Formula & Symmetry & Case & Method & Result & measured \\
\hline
CaIrPtO$_{6}$ & #149 & - & DFT-PBEsol & volume per atom 12.8 A^3/atom & - \\
TlInS & #63 & at the lattice parameters of KInS & PET-MAD-S 1.6 (machine-learned potential) & lowest zone-centre optic mode frequency (negative when imaginary) 20.99 cm^-1 & - \\
YSc$_{3}$In$_{2}$N$_{6}$ & #156 & - & HISS & theoretical lowest direct band-gap energy E$_{dir}$ 2.555 eV; reciprocal of the direction-averaged inverse hole effective mass 0.411 m_e; shear modulus (VRH average) 139.0 GPa; aggregate Young's modulus Y (VRH) 342.4 GPa; elastic constant C$_{11}$ 419.4 GPa; elastic constant C$_{12}$ 120.3 GPa & - \\
GeF$_{4}$ & #217 & at a pressure of 4 GPa & HSE06+BSE & electron–hole binding energy of the lowest direct excitonic state 2.590 eV; lowest dipole-allowed exciton energy 5.991 eV; RI at 589 nm (incl. excitons) 1.490 & - \\
ZnV2O6 & Amm2 & - & MACE-MPA-0 (machine-learned potential) & compression modulus 62 GPa & ZnV2O6 (monoclinic ambient phase, C2/m): bulk modulus = 129 GPa (300 K, high-pressure synchrotron powder XRD) \\
Ga4AlAs5 & I-4 & - & DFT-HSE06 & lowest zone-centre optic mode frequency (negative when imaginary) 94.89 cm^-1 & - \\
Ba$_{2}$LuPO$_{6}$ & #225 & - & MACE-MPA-0 (machine-learned potential) & shear modulus (VRH average) 93.09 GPa; aggregate Young's modulus Y (VRH) 230.4 GPa; elastic constant C$_{11}$ 253.2 GPa; elastic constant C$_{12}$ 93.01 GPa; elastic constant C$_{44}$ 102.9 GPa; Poisson's ratio from the Hill-averaged bulk and shear moduli 0.238 & - \\
C$_{2}$HgN$_{2}$S$_{2}$ & #12 & at a pressure of 1 GPa & HSE06+D3 & lowest zone-centre optic mode frequency (negative when imaginary) 15.84 cm^-1 & - \\